Task: estimate the HSEsol result for monoclinic Ge7Si5 (space group C2).
Answer: computed band gap 1.01 eV

Task: estimate the HSE03 result for an ultrathin sheet of Cr4S3OBr4 (both in-plane lattice constants changed by +1%) (remark: doubtful: the step to a band edge, which was taken from another method's bands, may not hold here).
Answer: computed band gap 1.73 eV

Q: What does LDA give for tetragonal InGaAl2N4 (space group I-4) (under 10 GPa)?
A: The computed band gap is 2.43 eV.

Q: What does r²SCAN give for trigonal SrCeO3 (space group P3m1) (ε_biax = -1% in the (0001) plane)?
A: The computed band gap is 2.27 eV.

Task: estimate the PBE result for monoclinic TiGeSi (space group C2/c) (ε_biax = -1.6% in the (001) plane).
Answer: computed band gap 0.00 eV

Q: What does PBE0@PBE give for orthorhombic Pb4S2SeTe (space group Pmm2) (under 2 GPa)?
A: The computed band gap is 0.99 eV.

Q: What does HSEsol give for orthorhombic TiNbO4 (space group Pmn2_1)?
A: The computed band gap is 0.00 eV.

Task: estimate the HSE06@PBE result for hexagonal RbCdCl3 (space group P6_3mc).
Answer: computed band gap 4.82 eV

Task: estimate the PBEsol result for rhombohedral TiIn3O6 (space group R3) (+1.2% strain applied along the [11-20] axis).
Answer: computed band gap 0.00 eV

Task: estimate the PBE result for monoclinic Mn2SeTe (space group P2/m) (+1.5% strain applied along the [001] axis) (remark: doubtful: the gap is so narrow that the bands may be crossed or inverted).
Answer: computed band gap 0.13 eV
Experiment gives Mn2SeTe (alloy, P63mc) a band gap of 2.7 eV (film, UV-visible optical transmission).

Q: What does r²SCAN give for tetragonal BaPbTi2O6 (space group P4/mmm) (under 5 GPa)?
A: The computed band gap is 2.24 eV.

Q: What does HSE03 give for orthorhombic GeSiO4 (space group Cmmm) (+2.4% axial strain along [100] at fixed cross-section)?
A: The computed band gap is 4.17 eV.

Q: What does GW (G₀W₀@PBE) give for trigonal Cd3S2Se (space group P3m1)?
A: The computed band gap is 1.50 eV.

Q: What does HSE06@PBE give for monoclinic SnGe2Si3N8 (space group Pm) (under 5 GPa)?
A: The computed band gap is 4.17 eV.

Task: estimate the LDA+U result for orthorhombic Sr2TiPbO6 (space group Amm2).
Answer: computed band gap 0.87 eV

Task: estimate the PBE result for In2Ga2AlSb5 (space group Imm2) (-1.5% biaxial strain in the (001) plane).
Answer: computed band gap 0.00 eV

Q: What does WC give for CoAl2 (space group P-3m1) (at 4 GPa)?
A: The computed band gap is 0.00 eV.

Task: estimate the PBE+D3 result for GaAlNP (space group P3m1) (at 6 GPa).
Answer: computed band gap 0.00 eV

Q: What does GW (G₀W₀@PBE) give for rhombohedral RbSbF6 (space group R-3)?
A: The computed band gap is 9.75 eV.

Q: What does AM05 give for orthorhombic RuNbO4 (space group Cmmm)?
A: The computed band gap is 0.00 eV.

Task: estimate the LDA result for rhombohedral Hg5SSe4 (space group R3m).
Answer: computed band gap 0.00 eV

Task: estimate the GW (G₀W₀@PBE) result for γ-CuI (space group F-43m).
Answer: computed band gap 1.88 eV
As measured, it has a band gap of 3.12 eV (zincblende, direct, T up to about 10 K).

Task: estimate the HSE06@PBE result for stannite Ag2ZnSnS4.
Answer: computed band gap 1.22 eV

Q: What does PBE+D3(BJ) give for monoclinic Nb2W2SSe7 (space group Pm) ((001) plane strained biaxially by +2%, remaining dimensions unchanged)?
A: The computed band gap is 0.00 eV.